Calculations on Co₂La₂O₅ (Pbam) with PBEsol (remark: doubtful) yield a V/N of 11.5 Å^3/atom.
With HSE06, we obtain for VAg₂LiS₃Se (Cm) a V/N of 27.7 Å^3/atom.
With PBEsol, we obtain for InSbF₆ (C2/m) ([100] axis strained uniaxially by -3%) a V/N of 17.7 Å^3/atom.
With r2SCAN+D3(BJ), we obtain for C22H14 (P-1) (remark: doubtful: the cell isn't fully relaxed) a V/N of 9.0 Å^3/atom. Experimentally, it has a volume of 9.94 Å³/atom (200 K, diffraction).